Simulation summary

| crystal | symmetry | system | method | remark | result | observed |
|---|---|---|---|---|---|---|
| B2 IrSc | - | - | PBEsol | - | magnetization M 0.00 Bohr magnetons per atom | - |
| Ag$_{3}$BiSe$_{4}$ | P2$_{1}$/c | - | r²SCANh | - | volume 24.8 Å³ per atom | - |
| F$_{5}$Tl$_{2}$ | C2/c | - | r²SCAN | - | volume 13.9 Å³ per atom | - |
| Cu$_{3}$Mg$_{2}$Os | R$\bar{3}$m | - | r²SCAN | - | mass density 8.17 g/cc; energy above the lowest-energy combination of other phases 197 meV per atom; cohesion energy 3.78 eV/atom; density of states at the Fermi level 0.61 per eV per atom | - |
| O$_{2}$PbZr$_{2}$ | I4/mmm | P$_\text{i}$ | r²SCAN | - | excess volume of the cell with one added P atom over the pristine cell 29.3 Å^3; M$_{tot}$(host cell + one P atom) − M$_{tot}$(host cell) 1.38 Bohr magnetons | - |
| Al$_{2}$GeU(111) surface | P4/mmm | slab: large | r²SCAN | - | E$_{ads}$(F) from r2SCAN -1.957 eV | - |
| Mo$_{2}$Si$_{6}$Ti | C222 | - | r²SCAN | - | volume 13.5 Å³ per atom | - |
| pyrochlore Lu$_{2}$O$_{7}$V$_{2}$(110) surface | - | - | r²SCAN | - | γ$_{surf}$ 1.20 J m⁻² | - |
| In$_{2}$S$_{3}$TeZn | P2/m | - | the single-layer tool (HSE06, on r²SCAN+rVV10's structure) | - | HSE06 band gap of the free-standing monolayer 1.80 eV | - |
| CaGd2Te4 | P2/m | - | r²SCAN | - | formation energy -1.72 eV/atom | - |
| CsCl-type GaRu | - | - | r²SCAN | - | formation energy -0.32 eV/atom | formation enthalpy -70.8 kJ/mol (powder, high-temperature direct synthesis calorimetry) |
| Ga$_{3}$Ti$_{4}$Zn(102) surface | Fmmm | - | r²SCAN | - | γ$_{surf}$ 1.73 J m⁻² | - |
| Ba2CaWO6 | I4/m | - | r²SCAN | - | computed E$_{g}$^dir 3.36 eV | band gap 3.6 eV (powder, diffuse reflectance) |
| CdIn$_{4}$Sb$_{4}$Se(11$\bar{2}$3) surface | R3m | - | r²SCAN | - | γ$_{surf}$ 0.51 J m⁻² | - |
| Ni3Cu7 | C2/m | - | r²SCAN+rVV10 | - | mass density 9.42 g/cc; energy above the lowest-energy combination of other phases 38 meV per atom; cohesion energy 4.33 eV/atom; density of states at the Fermi level 0.51 per eV per atom | - |
| La$_{3}$Pd$_{4}$(14$\bar{5}$0) surface | R$\bar{3}$ | - | PBEsol | - | E$_{vac}$ − E$_{F}$ 3.13 eV | - |
| Bi$_{2}$KSr(201) surface | C2/m | - | r²SCAN | - | E$_{vac}$ − E$_{F}$ 2.78 eV | - |
| Zn2PN3 | Cmc21 | - | DD-RSH-CAM with spin-orbit coupling | - | computed energy by which the lowest direct gap exceeds the band gap with the DD-RSH-CAM functional 0.90 eV | - |
| BiRhTe(110) surface | P2$_{1}$3 | - | r²SCAN | - | γ$_{surf}$ 1.00 J m⁻² | - |
| Pd6Ag3Ge | P21/m | - | r²SCAN | - | bulk modulus B 141 GPa | - |
| MoOsTa$_{2}$ | Fm$\bar{3}$m | single copper impurity atom | r²SCAN | - | solution energy of Cu relative to its pure element 0.37 eV; solution energy of Cu referenced to its chemical potential at saturation 0.37 eV; relaxation volume of the Cu solute -2.3 Å^3; ΔH$_{sol}$(saturation) − ΔH$_{sol}$(elemental reference) 0.00 eV | - |
| AgIn$_{3}$P$_{2}$Te$_{2}$ | P$\bar{4}$m2 | - | r²SCAN+rVV10 | - | mass density 5.47 g/cc; energy above the lowest-energy combination of other phases 25 meV per atom; cohesion energy 3.22 eV/atom | - |
| Bi$_{2}$Ni$_{2}$Pr | P4/nmm | - | r²SCAN | 4f moments left out | magnetization M 0.00 Bohr magnetons per atom | - |
| K$_{2}$Te$_{3}$Th(001) surface | C2/m | - | r²SCAN | - | γ$_{surf}$ 0.35 J m⁻² | - |